Crystal, Symmetry, System, measured, Method, Mean atomic volume [A^3/atom]
InGaN2, R3m, -, -, PBE, 13.9
RuCoAl2, I4/mmm, -, -, PBE, 12.7
Co7Cu, C2/m, -0.5% strain applied along the [001] axis, -, MEAM (force field), 11.2
Li2TaNbO6, R-3, -, -, SevenNet-l3i5 (machine-learned potential), 11.0
W2O5, Cmmm, -, -, rev-vdW-DF2, 13.0
HfGeW2O10, Pmm2, under biaxial strain of -1% in the (001) plane, -, SevenNet-l3i5 (machine-learned potential), 12.9
Co4NiSi10, R-3m, -, -, SevenNet-0 (machine-learned potential), 12.9
OsSnO, Pmn2_1, under biaxial strain of +1.2% in the (001) plane, -, MACE-MPA-0+D3(BJ) (machine-learned potential), 15.0
4H-SiC, -, under biaxial strain of -1% in the (0001) plane, "unstrained SiC (51-layer polytype, R3m): volume = 10.34 Å³/atom (diffraction)", PBE, 10.3
FePtNi2, Pmmm, under biaxial strain of -1.2% in the (001) plane, -, LDA, 11.5
tetragonal WSi2, I4/mmm, -, volume = 13.48 Å³/atom (diffraction), LDA, 13.1
SrPbSn2O6, I-42m, -, -, PBE, 13.9
Y2Re4SiGeC2, Amm2, under biaxial strain of +0.8% in the (001) plane, -, SevenNet-0 (machine-learned potential), 16.1
hexagonal Ni2In, -, pressure: 1.5 GPa, Ni2In (P63/mmc) at ambient pressure: volume = 13.56 Å³/atom (diffraction), PBEsol, 13.3
CoNi2Si6, I4/mmm, -, -, PBE, 13.1
CdZnS2, P3m1, -, -, Stillinger-Weber (force field), 22.1